DFT results

## TaMoSeTe3, sheet
LDA results
remark: doubtful
vacuum work function: 5.29 eV

## NaBiS₂ in R-3m, No. 166
PBE results
mass density: 5.034 g/cm³
mean nearest-neighbor separation: 2.878 angstrom
cell parameter a: 4.069 angstrom
lattice parameter c: 20.44 angstrom
⟨d⟩ from the Na site to its 6 NNs: 2.952 angstrom

## VReS₄, 2D slab, uniaxial strain ε_xx = +3%, x ∥ shortest lattice vector
PBE results
energy relative to the unstrained structure: 8.629 meV per atom
uniaxial stress (tension positive): 3.276 N/m

## BaCaGa₄O₈ in Imm2, No. 44, (001) plane strained biaxially by +2%
HSE06@PBE results
computed lowest direct bandgap: 4.822 eV

## Al5P2As2Sb in I-4m2
SCAN results
CBM effective mass: 0.36 m₀

## Bi₂OS₂ in P4/nmm, No. 129
PBE+D3(BJ) results
mass density: 7.659 g/cm³
mean nearest-neighbor separation: 2.508 angstrom
cell parameter a: 3.950 angstrom
lattice parameter c: 13.84 angstrom
avg. 1NN shell distance (S site): 2.755 angstrom
measured: a = 3.961, c = 13.808 Å (powder XRD)

## MoSe₂, 2D slab, ε_yy = +2.4%, other strain components zero, y in-plane and ⊥ shortest lattice vector
GFN1-xTB (tight binding) results
remark: doubtful
directionally averaged hole effective mass (harmonic mean): 1.798 m₀

## MgYLuGe₂ in Cmmm, No. 65
SevenNet-l3i5 (machine-learned potential) results
formation energy: -0.76 eV atom⁻¹

## thiospinel CuTi₂S₄ in Fd-3m, No. 227
PBE results
remark: doubtful
near-Fermi-level density of states (DOS, window half-width ≈ 0.4 eV): 0.479 states/eV per atom

## MgSn₂O₃ in P3m1, No. 156
PET-OMat-S (machine-learned potential) results
remark: doubtful: it relaxed to a cell whose proportions differ from the given one's by over 8%
atomic volume: 18.3 Å3/atom

## LaN3O9 in C2221
PBEsol results
remark: doubtful
CBM effective mass: 5.17 m₀

## Cs₂AgCrCl₆ in P-3m1, No. 164, ε_[11-20] = +1%, uniaxial
PBE results
cell parameter a: 7.378 angstrom
lattice parameter c: 6.640 angstrom
mass density: 3.364 g/cm³
mean nearest-neighbor separation: 2.677 angstrom
shortest Cl–neighbor distance in the first coordination shell: 2.384 angstrom
distance from chlorine to the furthest atom in its first coordination sphere: 2.385 angstrom